YOCl (P4/nmm): theory against experiment

Lattice constant c. Measurements give 6.597 Å (PbFCl type). Calculations give 6.484 Å with DFT (LDA).

Formation energy. Measurements give -1005 kJ/mol, or -3.472 eV/atom (formation enthalpy, powder, 298 K, solution calorimetry in 4 N HCl) and -1020 kJ/mol, or -3.53 eV/atom (formation enthalpy, powder, 298 K, oxide melt drop solution calorimetry). Calculations give -3.409 eV/atom with HSE06+D3, -3.204 eV/atom with MACE-MPA-0 (machine-learned potential), -3.114 eV/atom with SevenNet-0 (machine-learned potential) and -3.479 eV/atom with DFT (LDA).

Volume. In the lab it is 16.75 Å³/atom (diffraction). Calculations give 16.75 Å³/atom with SCAN, 16.9 Å³/atom with TPSS, 16.88 Å³/atom with MACE-MPA-0 (machine-learned potential), 17.19 Å³/atom with DFT-PBE, 17.37 Å³/atom with SevenNet-0 (machine-learned potential), 16.21 Å³/atom with HSE06+D3, 16.78 Å³/atom with CHGNet 0.3.0+D3(BJ) (machine-learned potential), 15.83 Å³/atom with DFT (LDA) and 16.36 Å³/atom with DFT-PBEsol.